DFT results

InGaAlN3 [P3m1], +1.2% uniaxial strain along [0001]; PET-MAD-S 1.6 (machine-learned potential); mean atomic volume: 12.5 A^3/atom
In3Au3Ti2 [Amm2, orthorhombic], under an applied pressure of 1.5 GPa; MACE-MPA-0 (machine-learned potential); mean atomic volume: 18.6 A^3/atom
2H-AlP; LDA; mean atomic volume: 20.2 A^3/atom
MnNaO2 [P-1, triclinic]; PET-OMat-S (machine-learned potential); mean atomic volume: 11.3 A^3/atom; vs observed: MnNaO2 (C2/m): volume 10.70 Å³/atom (diffraction)